When ZrTi6N7 (space group C2/m) is calculated with DFT (PBEsol), the V/N is 9.7 A^3/atom. We ran SCAN on MgZnTe2 (space group P3m1) and found that its V/N is 30.8 A^3/atom. We ran PET-OMat-S (machine-learned potential) on In2PAs (space group Pmn21) and found that its V/N is 28.0 A^3/atom. We ran PET-OMAD-S+D3(BJ) (machine-learned potential) on Ba3TiO5 (space group I4/mcm) (-0.5% biaxial strain in the (110) plane) and found that its V/N is 16.6 A^3/atom. When SrLaFe2O6 (space group P4/mmm) is calculated with DFT (PBEsol), the V/N is 11.0 A^3/atom. When SiAl7 (space group P4/mmm) is calculated with DFT (PBEsol), the V/N is 15.9 A^3/atom. We ran r²SCAN+D3(BJ)-ATM on MgTiO3 (space group P4mm) and found that its V/N is 12.3 A^3/atom. As measured, MgTiO3 (R-3) has a volume of 10.26 Å³/atom (diffraction). When ordered Sn0.125Ge0.875 (space group Pmm2) is calculated with DFT (PBE), the V/N is 25.4 A^3/atom.